Computed values

At the DFT-HSE06 level, a (010)-oriented MgCd$_{2}$STe$_{2}$ surface [Cm] (11.0 Å film) shows a computed energy gap of 2.63 eV.

At the DFT-HSE06 level, a (100)-oriented Ba$_{2}$AgSbO$_{6}$ surface [I4/m] (5.6 Å film) shows a computed energy gap of 1.48 eV.

At the DFT-r2SCAN level, a (001)-oriented Ca$_{3}$Co$_{4}$Ga$_{2}$ surface [C2/m] (7.7 Å film) shows a computed energy gap of 0.00 eV.

At the DFT-HSE06 level, the (001) surface of Cs2IrOCl5 [Cmcm] (12.9 Å film) shows a computed energy gap of 2.65 eV.

According to HISS, the (11-20) surface of HgZn3Se4 [P3m1] (4.1 Å film) has a computed energy gap of 3.52 eV.

According to DFT-HSE06, BaPdTe [I4$_{1}$md] has a computed energy gap of 1.02 eV.

According to DFT-r2SCAN, a (001)-oriented Ag$_{2}$SbF$_{8}$ surface [C2/m] (8.8 Å film) has a computed energy gap of 0.15 eV.

At the DFT (LDA) level, a (110)-oriented TaOsSb surface [F-43m] (6.5 Å film) shows a computed energy gap of 0.00 eV.

At the DFT (LDA) level, Y$_{2}$PTe [R-3m] shows a computed energy gap of 0.00 eV.

According to HISS, MgTi$_{5}$ [P-6m2] has a computed energy gap of 0.00 eV.

According to GLLB-SC, CaBiBS$_{4}$ [C2/m] has a computed energy gap of 3.38 eV.

According to DFT-PBEsol, a (110)-oriented FeRh$_{2}$In surface [Fm-3m] (6.5 Å film) has a computed energy gap of 0.00 eV.

According to DFT-HSE06, a (11-20)-oriented Pd$_{3}$Ge$_{4}$ surface [R-3m] (5.9 Å film) has a computed energy gap of 0.00 eV.

According to DFT-HSE06, a (001)-oriented titanium arsenide surface [P2$_{1}$3] (7.5 Å film) has a computed energy gap of 0.00 eV. Measurements on bulk TiAs (P63/mmc) find a band gap of 0 eV (metallic, no gap).

According to HISS, a (100)-oriented Cd$_{3}$Hg$_{2}$S$_{4}$Se surface [I-4m2] (4.2 Å film) has a computed energy gap of 2.62 eV.

According to DFT-HSE06, a (11-20)-oriented InGaAlAs$_{3}$ surface [P3m1] (6.2 Å film) has a computed energy gap of 1.00 eV.

According to DFT-HSE06, a (001)-oriented Sn$_{3}$Sb$_{2}$As surface [I4/mmm] (17.9 Å film) has a computed energy gap of 0.00 eV.

According to DFT (LDA), a (001)-oriented Rh$_{2}$MoO$_{6}$ surface [P4$_{2}$/mnm] (4.5 Å film) has a computed energy gap of 0.00 eV.

According to HSE12s, LaAg$_{2}$Al$_{2}$ [I4/mmm] has a computed energy gap of 0.00 eV.

At the DFT-r2SCAN level, a (100)-oriented lithium zinc phosphate surface [I-4] (11.8 Å film) shows a computed energy gap of 4.54 eV.

At the DFT (LDA) level, BeZnSn$_{2}$As$_{4}$ [I-42m] (remark: doubtful: the gap is so narrow that the bands may be crossed or inverted) shows a computed energy gap of 0.03 eV.

At the DFT-r2SCAN level, HfZrPtAu [P4mm] shows a computed energy gap of 0.00 eV.

At the HSE06+D3(BJ) level, a two-dimensional structure of ruthenium monosulfide [P4/nmm] (4 layers) shows a computed energy gap of 0.00 eV.

According to optPBE-vdW, La$_{2}$C$_{2}$N$_{4}$ClF [Pm] has a computed energy gap of 3.20 eV.

According to DFT-HSE06, Mg$_{4}$Zn$_{2}$CoNiF$_{16}$ [P-1] has a computed energy gap of 5.29 eV.

According to optB88-vdW, a (100)-oriented MgPtIn surface [I4mm] (13.9 Å film) has a computed energy gap of 0.00 eV.

At the HSE03 level, a (110)-oriented Pb$_{6}$S$_{5}$ surface [C2/m] (17.6 Å film) shows a computed energy gap of 0.00 eV.

At the DFT-HSE06 level, InGeI3 [Cmcm] shows a computed energy gap of 2.20 eV.

At the HISS level, NbSn$_{2}$S$_{6}$ [C2/m] shows a computed energy gap of 0.00 eV.

At the optB88-vdW level, Ca$_{2}$ZnNSb [P2$_{1}$/m] shows a computed energy gap of 0.25 eV.

According to DFT-HSE06, a (010)-oriented In$_{2}$AlP$_{3}$ surface [Cm] (12.2 Å film) has a computed energy gap of 1.86 eV.

According to HSE12, the (10-10) surface of Po [R-3m] (12.4 Å film) has a computed energy gap of 0.00 eV. Measurements on bulk Po (β, simple rhombohedral, R-3m) find a band gap of 0 eV (metallic, no gap).